Calculated properties

At the rev-vdW-DF2 level, a neutral vacant Se site (VSe) (site 4 of 4) in ordered W0.75Mo0.25Se2 in Pmm2, No. 25 (cell size N_atoms = 24) shows a mean outward relaxation of the nearest neighbours around the defect of -0.056 angstrom and a maximum host-atom displacement Δr_max of 0.071 angstrom.
At the GGA-PBEsol level, a (010) thin film of ordered Ta0.5Nb0.5 (~14 Å thick ({110} of the parent cubic lattice), outermost Nb replaced by Hf) shows a N(E) within ~0.2 eV of EF of 1.426 states/eV per atom.
According to HSE06@PBE, the (001) face of rutile hafnium dioxide in P4_2/mnm, No. 136 (film thickness 19.4 Å) has a calculated min. direct gap of 5.253 eV. In the lab, bulk HfO2 (monoclinic, P21/c) shows a smallest direct gap of 5.61 eV (powder, 300 K, diffuse reflectance).
At the LDA level, the (010) face of WVO4 in Cmmm, No. 65 (film thickness 6.7 Å) shows a N(E) within ~0.2 eV of EF of 0.616 states/eV per atom.